DFT results

Calculations on PdPtSi (P-43m) with PBE yield a volume of 15.7 Å³ per atom.
Calculations on AlNbN₂ (P-3m1) (+2.4% equibiaxial strain in (0001), other strain components zero) with PBEsol yield a density of states within about 0.2 eV of the Fermi level of 0.291 states/eV per atom and a mean Fermi velocity of 4.296 10⁵ m/s.
Calculations on InAl3AsSb3 (R3m) with SevenNet-l3i5 (machine-learned potential) yield an elastic constant C44 of 15.02 GPa, a Poisson's ratio (Hill average) of 0.339, a Vickers hardness (empirical estimate) of 2.568 GPa, a longitudinal speed of sound in a polycrystal of 3.985 km/s, a transverse speed of sound in a polycrystal of 1.968 km/s and an elastic Debye temperature of 211.5 K.
With PBE, we obtain for ordered PbHf₀.₅Zr₀.₅O₃ (R3m) a calculated smallest direct gap of 3.066 eV.
With r²SCAN+D3(BJ), we obtain for ordered In₀.₅Ga₀.₅Se₀.₇₅Te₀.₂₅ (P3m1) (biaxial ε∥ = -2.4%, (0001) plane) a volume of 27.6 Å³ per atom.
Calculations on Ga₄Br₇ (R-3m) with LDA yield a calculated band gap of 2.00 eV.
With PBEsol, we obtain for rutile SnO₂ ([001], [100] shear strain component = +2.4%) a mean distance to the nearest neighbour of 2.064 Å, a shortest distance from Sn to its first shell of neighbours of 2.064 Å and a longest distance from Sn to its first shell of neighbours of 2.083 Å.
With PBE, we obtain for InAg (P-6m2) ([11-20] axis strained uniaxially by +0.75%) a volume of 21.5 Å³ per atom.
Calculations on ordered In₀.₅Ga₀.₅P₀.₅As₀.₅ (P3m1) with PBE0 yield a calculated band gap of 1.05 eV.
Calculations on ZnHgCdTe₃ (Imm2) (biaxial ε∥ = -1.5%, (001) plane) with r2SCAN yield an electron effective mass of 0.06 electron masses.
With HSE06@PBE, we obtain for InGaO3 (R32) a calculated band gap of 2.90 eV. When InGaO3 (β-Ga2O3 type, C2/m) is measured, the band gap is 3.3 eV (approximate).
Calculations on an isolated sheet of ZrSe₂ with PBEsol yield an ionization energy of 5.53 eV.
With r2SCAN, we obtain for ZrNBr (Pmmn) (with the lattice vectors of ZrNI) a hole mass (harmonic mean over directions) of 0.890 m_e.
Calculations on YAl6InN8 (C2/m) (at 12 GPa) with LDA yield an electron effective mass of 0.35 electron masses.
Calculations on rhombohedral GaLaO₃ with MACE-MPA-0 (machine-learned potential) yield a bulk modulus of 171 GPa. When GaLaO3 (Pnma) is measured, the bulk modulus is 165 GPa (second-order Birch-Murnaghan fit to published V-P data).
With LDA, we obtain for WNbTaSi₆ (P2) a density of states within about 0.2 eV of the Fermi level of 0.297 states/eV per atom.
Calculations on Mo₅WN₆ (C2/m) ([100], [001] shear strain component = +2.25%) with PBE yield a density of states within about 0.4 eV of the Fermi level of 0.484 states/eV per atom, an energy relative to the unstrained cell of 4.219 meV/atom and a shear stress of 5.966 GPa.
Calculations on ZnHgCdS₃ (Imm2) with PET-OMAD-S (machine-learned potential) yield a volume of 22.9 Å³ per atom.
With PBEsol+D3, we obtain for buetschliite (CaK₂C₂O₆) (biaxial ε∥ = -1.5%, (0001) plane) an electron effective mass of 0.89 electron masses.
Calculations on β-SiBr₄ (at 1.5 gigapascals) with r²SCAN+D3(BJ) yield a volume of 29.4 Å³ per atom. Experiment gives SiBr4 (P21/c) at ambient pressure a volume of 33.91 Å³/atom (147 K, diffraction).
With PBEsol, we obtain for VTiO₄ (Cmmm) ([001] axis strained uniaxially by +0.5%) a density of states within about 0.2 eV of the Fermi level of 0.478 states/eV per atom, a spin polarisation near the Fermi level of 98.13 %, a largest spin moment on one atom of 0.737 μB, an energy relative to the unstrained cell of 0.315 meV/atom and a uniaxial stress, positive in tension of 1.936 GPa.
Calculations on Pt2SbAs (P-6m2) (+1% biaxial strain in the (0001) plane) with PBEsol (remark: doubtful: the average over energy may be far from the value at the Fermi level itself, and can even change the other way) yield a density of states within about 0.2 eV of the Fermi level of 0.468 states/eV per atom.
Calculations on ordered Hf₀.₅Ti₀.₅VO₄ (Cmm2) (biaxial ε∥ = -2%, (010) plane) with PET-OMat-S (machine-learned potential) yield an energy relative to the unstrained cell of 16.28 meV/atom and a mean in-plane stress, positive in tension of -12.34 GPa.
Calculations on WMoS2Se2 (Cm) (+2.4% shear strain between [010] and [001]) with PBE+D3(BJ) yield a lowest optical phonon at the zone centre (negative if imaginary) of 117.1 cm⁻¹, a mean electronic relative permittivity of 13.34 and a long-wavelength refractive index (mean over directions) of 3.652.